Simulation summary

ZrTi₂N₃ (R32) by PBEsol (remark: without LO-TO splitting) -> maximum zone-center phonon frequency (no LO-TO splitting) 695 cm-1
orthorhombic magnesium silicon nitride by HSE06 -> computed band gap 5.55 eV [expt.: band gap 5.6 eV (wurtzite-type superstructure, orthorhombic, powder, X-ray absorption and emission spectroscopy)]
PbCd₂S₃ (Imm2) by PBEsol -> conduction-band effective mass 0.63 m0
KLaSn₂O₆ (Imm2) by PBEsol -> formation energy per atom -2.18 eV per atom